Simulation summary

Pb3B3O10N [Pnma] | BLYP (remark: it relaxed far from the starting structure) | calculated VBM–CBM gap 3.10 eV
delta-NaAsSe2, r2SCAN+rVV10 optimized structure | G0W0 from HSE06 | calculated VBM–CBM gap 2.15 eV; vs measured: NaAsSe2 (gamma, monoclinic Pc): band gap 1.87 eV (powder, 300 K, diffuse reflectance)